When the (001) surface of CuTaS3 in Pnma (ending in 2 S over Ta, from the bulk band edges) is calculated with HSE06, the electron affinity χ is 5.05 eV.

When the (210) ordered Hg<sub>0.25</sub>Cd<sub>0.75</sub>Te surface in No. 215 (terminated by Hg (out of HgCd), with half a layer of Te, half a layer of Cd and 2 Te beneath, from the bulk band edges) is calculated with r2SCAN+rVV10, the electron affinity χ is 4.46 eV.

When the (100) C<sub>8</sub>H<sub>10</sub>K<sub>2</sub>N<sub>2</sub>Zn surface in No. 15 (terminated by half a layer of K, with H beneath, from the bulk band edges) is calculated with r2SCAN+rVV10, the electron affinity χ is 0.68 eV.

We ran HSE06 on the (100) InYBa<sub>2</sub>Te<sub>5</sub> surface in No. 36 (InYBa2Te5-terminated, with InYBa2Te5 beneath, from the bulk band edges) and found that its electron affinity χ is 3.60 eV.

When the (001) double perovskite WMnCa<sub>2</sub>O<sub>6</sub> surface (terminated by half a layer of Ca, with O, O, O, MnW, O, O, O, 2 Ca and O beneath, from the bulk band edges) is calculated with r2SCAN+U, the electron affinity χ is 1.01 eV.

We ran r2SCAN+rVV10 on the (001) CrBa<sub>5</sub>N<sub>5</sub> surface in No. 12 (Ba-terminated, with N beneath, from the bulk band edges) and found that its electron affinity χ is 2.37 eV.

When the (001) Ag<sub>5</sub>PO<sub>4</sub>Te surface in No. 129 (Te-terminated, with 4 Ag beneath, from the bulk band edges) is calculated with r²SCAN, the electron affinity χ is 4.41 eV.

We ran HSE06 on the (20-1) ordered GeSe<sub>1.5</sub>S<sub>0.5</sub> surface in No. 8 (Se-terminated, with Se and 2 Ge beneath, from the bulk band edges) and found that its electron affinity χ is 4.31 eV.

We ran HSE06 on the (100) NaH<sub>5</sub>P<sub>2</sub>O<sub>8</sub> surface in No. 14 (H-terminated, with H and O beneath, from the bulk band edges) and found that its electron affinity χ is 1.64 eV.

When the (010) surface of orthorhombic BaSi2 in Pnma (ending in Si over Ba2Si2, from the bulk band edges) is calculated with HSE06, the electron affinity χ is 2.82 eV. Experimentally, BaSi2 (Pnma) has an electron affinity of 3.2 eV (film).

We ran HSE06 on the (111) BaS<sub>3</sub> surface in No. 18 (S-terminated, with Ba beneath, from the bulk band edges) and found that its electron affinity χ is 3.15 eV.

We ran HSE06 on the (111) cubic BaCl<sub>2</sub> surface in No. 225 (Cl-terminated, with Ba beneath, from the bulk band edges) and found that its electron affinity χ is 1.21 eV.

When the (010) PbCsPSe<sub>4</sub> surface in No. 62 (terminated by half a layer of Se, with CsPbPSe<sub>2</sub> beneath, from the bulk band edges) is calculated with r2SCAN+rVV10, the electron affinity χ is 3.44 eV.

When the (010) ordered Cd<sub>0.5</sub>Zn<sub>0.5</sub>Se surface in No. 8 (CdZnSe<sub>2</sub>-terminated, with CdZnSe<sub>2</sub> beneath, from the bulk band edges) is calculated with r2SCAN+rVV10, the electron affinity χ is 4.55 eV.

When the (110) MoGaO<sub>4</sub> surface in No. 109 (terminated by 2 O, with GaMo beneath, from the bulk band edges) is calculated with r2SCAN+U, the electron affinity χ is 4.83 eV.

We ran r²SCAN on the (11-20) Mn<sub>3</sub>La<sub>11</sub>C<sub>18</sub> surface in No. 148 (terminated by half a layer of La, with 3 C beneath, from the bulk band edges) and found that its electron affinity χ is 1.92 eV.

When the (10-10) surface of LiNbO2 in P63/mmc (ending in Nb (out of NbO2) over 2 O (out of NbO2) and 2 Li, from the bulk band edges) is calculated with HSE06, the electron affinity χ is 1.35 eV.

We ran HSE06 on RbLi₆B₂O₆F(031) in Pnma, orthorhombic (outermost layer 2 Li, subsurface Rb, from the bulk band edges) and found that its electron affinity χ is -0.35 eV.

When the (001) Sr<sub>2</sub>Sb<sub>2</sub>O<sub>7</sub> surface in No. 74 (terminated by half a layer of O, with half a layer of Sr<sub>2</sub>Sb<sub>2</sub>, half a layer of O and O beneath, from the bulk band edges) is calculated with r²SCAN, the electron affinity χ is 4.09 eV.

We ran r²SCAN on the (110) monoclinic ZnAs<sub>2</sub> surface (terminated by 2 Zn, with As beneath, from the bulk band edges) and found that its electron affinity χ is 3.99 eV.

When the (110) surface of ceria (CeO2) in Fm-3m (ending in CeO2 over CeO2, from the bulk band edges) is calculated with r²SCAN, the electron affinity χ is 3.24 eV. As measured, CeO2 (Fm-3m) has an electron affinity of 4 eV (from conduction band minimum versus vacuum).

We ran r²SCAN on the (100) CuSrSbOSe<sub>2</sub> surface in No. 11 (Se-terminated, with Sb beneath, from the bulk band edges) and found that its electron affinity χ is 3.95 eV.

When the (100) Sr<sub>2</sub>Mn<sub>3</sub>H<sub>2</sub>P<sub>4</sub>O<sub>16</sub> surface in No. 14 (O-terminated, with Sr beneath, from the bulk band edges) is calculated with HSE06, the electron affinity χ is 1.00 eV.

We ran r²SCAN on the (001) ZnMgSi<sub>2</sub>P<sub>4</sub> surface in No. 82 (terminated by half a layer of MgSi, with 2 P beneath, from the bulk band edges) and found that its electron affinity χ is 3.15 eV.

When the (001) Al<sub>3</sub>CuAs<sub>2</sub>Se<sub>2</sub> surface in No. 115 (terminated by half a layer of Cu, with Se beneath, from the bulk band edges) is calculated with r²SCAN, the electron affinity χ is 3.49 eV.

When the (001) SnTi<sub>3</sub>O<sub>8</sub> surface in No. 3 (O-terminated, with O and 2 Ti beneath, from the bulk band edges) is calculated with r²SCAN, the electron affinity χ is 4.51 eV.

When the (510) Ti<sub>2</sub>CuO<sub>5</sub> surface in No. 15 (terminated by 2 O (out of Ti<sub>2</sub>O<sub>4</sub>), with O, Ti<sub>2</sub>O (out of Ti<sub>2</sub>O<sub>4</sub>) and Ti<sub>2</sub>O<sub>4</sub> beneath, from the bulk band edges) is calculated with r²SCAN, the electron affinity χ is 5.74 eV.

We ran r²SCAN on the (010) HfCa<sub>2</sub>S<sub>4</sub> surface in No. 65 (terminated by half a layer of HfS<sub>2</sub>, with S beneath, from the bulk band edges) and found that its electron affinity χ is 4.25 eV.

We ran r²SCAN on a (101) slab of hardystonite (ZnCa<sub>2</sub>Si<sub>2</sub>O<sub>7</sub>) (terminated by O (out of 3 O), with Ca, 2 O (out of 3 O) and Si beneath, from the bulk band edges) and found that its electron affinity χ is 1.84 eV.

When the (010) TiSmO<sub>3</sub> surface in No. 62 (terminated by half a layer of SmO, with O beneath, from the bulk band edges) is calculated with HSE06 (remark: 4f levels left out), the electron affinity χ is 0.91 eV.

When the (100) TiNaRb<sub>3</sub>O<sub>4</sub> surface in No. 14 (Rb-terminated, with O beneath, from the bulk band edges) is calculated with HSE06, the electron affinity χ is -0.77 eV.

We ran HSE06 on the (10-1) TeOF<sub>2</sub> surface in No. 4 (F-terminated, with F, 2 Te and O beneath, from the bulk band edges) and found that its electron affinity χ is 2.89 eV.